[MACE-MPA-0 (machine-learned potential)] BT2 (BaTi2O5) (Pnma), (100) biaxial strain, ε = -0.75%: volume = 14.9 Å³ per atom; vs observed: unstrained BaTi2O5 (C2): volume = 12.70 Å³/atom (293 K, diffraction)
[MACE-MPA-0 (machine-learned potential)] Sn3Si3C4Ge2 (Cm), (001) biaxial strain, ε = -0.8%: volume = 16.6 Å³ per atom
[DFT-PBEsol] molybdenum hemicarbide (Mo2C) (Pbcn), (100) biaxial strain, ε = +0.5%: volume = 12.3 Å³ per atom
[SevenNet-l3i5 (machine-learned potential)] AgCuBr6 (R-3) (remark: doubtful: it relaxed to a cell whose proportions differ from the given one's by over 8%): volume = 28.5 Å³ per atom
[r²SCAN+D3(BJ)] ethenetetracarbonitrile (C6N4) (P21/c): volume = 15.1 Å³ per atom
[DFT (r2SCAN)] SnSi3CGe3 (P3m1): volume = 19.9 Å³ per atom
[DFT (r2SCAN)] SrP2 (P21/m): volume = 23.0 Å³ per atom
[MACE-MPA-0 (machine-learned potential)] NiMo7 (P4/mmm): volume = 15.2 Å³ per atom
[DFT (r2SCAN)] Ge7Si (P-4m2): volume = 22.4 Å³ per atom
[DFT (r2SCAN)] MgPb3S2SeTe (I4mm): volume = 28.2 Å³ per atom
[DFT-PBEsol] Sr2NiI (P21/m): volume = 31.7 Å³ per atom
[DFT (r2SCAN)] NaAu3HfTe4 (P-43m), (001) biaxial strain, ε = +3.6%: volume = 31.9 Å³ per atom
[PET-OMat-S (machine-learned potential)] Al4AsSb3 (I-42m): volume = 28.4 Å³ per atom
[hybrid DFT (HSE06)] La2Au2AlInGa4 (Pmm2): volume = 21.4 Å³ per atom
[DFT-PBEsol] dicobalt carbide (Co2C) (Pnnm), -2.25% axial strain in the [100] direction: volume = 8.7 Å³ per atom; vs observed: unstrained Co2C (Pnnm): volume = 9.38 Å³/atom (diffraction)
[DFT-PBEsol] Ga5As2Sb3 (R3m), (0001) biaxial strain, ε = +1.5%: volume = 26.8 Å³ per atom
[DFT-PBEsol] Re4Fe2PdNi3 (P4mm): volume = 12.6 Å³ per atom
[DFT (r2SCAN)] Ca2PtAu (Amm2), +2.4% axial strain in the [100] direction: volume = 24.0 Å³ per atom
[DFT-PBEsol] BiSbSe3 (Cm): volume = 29.4 Å³ per atom
[PET-MAD-S 1.6 (machine-learned potential)] barium zirconium selenide (BaZrSe3) (I4/mcm): volume = 28.5 Å³ per atom
[DFT-PBEsol] BaSr4Ca4 (I4/mmm): volume = 47.4 Å³ per atom
[DFT (LDA)] URh5Al2 (I4/mmm): volume = 14.1 Å³ per atom
[DFT-PBEsol] Ti2Co3Zn (P-3m1): volume = 12.0 Å³ per atom
[rVV10] BaSrTl4Te4 (P2/m): volume = 38.6 Å³ per atom
[PET-OMat-S (machine-learned potential)] Hg5Al2 (I4/mmm), under an applied pressure of 2.5 GPa: volume = 21.9 Å³ per atom
[DFT (r2SCAN)] VNbO4 (P-4m2): volume = 10.0 Å³ per atom
[MACE-MPA-0 (machine-learned potential)] Ru4Rh2NiAl7 (C2/m), under an applied pressure of 12 GPa: volume = 12.7 Å³ per atom
[SCAN] La3Au3Sb2AsH3 (R3): volume = 19.8 Å³ per atom
[DFT (LDA)] barium manganese arsenide (BaMn2As2) (I4/mmm): volume = 19.7 Å³ per atom
[rVV10] C3H5Sb3O8 (Cmc21): volume = 11.3 Å³ per atom
[MACE-MPA-0 (machine-learned potential)] W3CrMn8 (P3m1): volume = 12.4 Å³ per atom
[PET-OMAD-S (machine-learned potential)] δ-WN (P-6m2): volume = 10.1 Å³ per atom; vs observed: volume = 10.23 Å³/atom (diffraction)